Simulation summary

Al₃Ni₂CoRu₂ (R3m) by hybrid DFT (HSE06) → theoretical band gap 0.0 eV
Pd₂PtTe₃Se₃ (R3), atomically thin sheet, 2L by HSE06+D3(BJ) → theoretical band gap 0.0 eV
TaSrNO₂ (I4cm) by TPSS → theoretical band gap 1.4 eV; vs experiment: TaSrNO2 (alloy, I4/mcm): band gap 2.2 eV
SnIn₄ (P4/nbm), (001) facet, 13.1 Å thin film by hybrid DFT (HSE06) → theoretical band gap 0.0 eV
Au₂SrGe₂ (P4/nmm), (110) facet, 8.9 Å thin film by DFT (r2SCAN) → theoretical band gap 0.0 eV
Ag₄BaAs₂ (P4₂/mnm) by hybrid DFT (HSE06) → theoretical band gap 0.0 eV
V2Se (P4/nmm) by HISS+SOC → theoretical band gap 0.0 eV
Al₂PtBa (R3m), (112̄0) facet, 8.7 Å thin film by hybrid DFT (HSE06) → theoretical band gap 0.0 eV
Ga₂BaGe₂ (P3̄m1), (101̄1) facet, 10.0 Å thin film by DFT (PBEsol) → theoretical band gap 0.0 eV
SnCs₂Br₄I₂ (I4/mmm), (100) facet, 11.9 Å thin film by hybrid DFT (HSE06) → theoretical band gap 2.2 eV; vs experiment: SnCs2Br4I2 (alloy, Fm-3m): band gap 1.63 eV (film, from diffuse reflectance spectra)
Cu5In (P-62m), (10-10) surface, 11.9 Å film by hybrid DFT (HSE06) → theoretical band gap 0.0 eV
SrBiO3 (C2/m) by hybrid DFT (HSE06) → theoretical band gap 1.2 eV
Ta₃B₂, slab cut parallel to the (101) plane, thickness: approx. 9 Å by hybrid DFT (HSE06) → theoretical band gap 0.0 eV
PdPtTe₃Se (P3m1) by DFT (LDA) → theoretical band gap 0.0 eV
YbAu2 (I4/mmm) by hybrid DFT (HSE06) → theoretical band gap 0.0 eV
In₂Zn₂S₅ (R3m), atomically thin sheet, 2L by PBEsol+D3 → theoretical band gap 0.0 eV; vs experiment: bulk In2Zn2S5 (IIIa, R3m): band gap 2.65 eV (77 K, direct, E perpendicular to c, reflection)